First-principles data

r2SCAN run on spinel MgV2O4 [Fd-3m], +2% biaxial strain in the (001) plane (remark: not the ground state) finished: electronic density of states near the Fermi level (within about 0.4 eV) = 0.412 states/eV per atom, DOS spin polarization near EF = 99.68 %, largest local spin magnetic moment μ_spin = 1.646 Bohr magnetons, strain energy = -0.022 meV per atom, half-trace of the in-plane stress tensor (compression negative) = 0.366 GPa [experiment: MgV2O4 (Fd-3m): ordered moment 0.47 μB (for V, the component along c, at a low temperature, by neutron diffraction, on a single crystal)]
MS-B86bl run on ZrNbSe4 [P2/m] finished: electronic density of states near the Fermi level (within about 0.4 eV) = 0.443 states/eV per atom
vdW-DF3-opt1 run on ZrZn5 intermetallic [P2/m] finished: electronic density of states near the Fermi level (within about 0.4 eV) = 0.390 states/eV per atom
PBEsol run on W5VN6 (tungsten vanadium nitride) [P-6m2] finished: electronic density of states near the Fermi level (within about 0.4 eV) = 0.486 states/eV per atom, polycrystalline shear modulus in the Voigt-Reuss-Hill approximation = 193.0 GPa, isotropic Young's modulus in the Voigt–Reuss–Hill (VRH) scheme = 498.1 GPa, elastic stiffness coefficient c11 = 686.3 GPa, elastic stiffness coefficient c12 = 197.7 GPa, elastic stiffness coefficient c13 = 259.5 GPa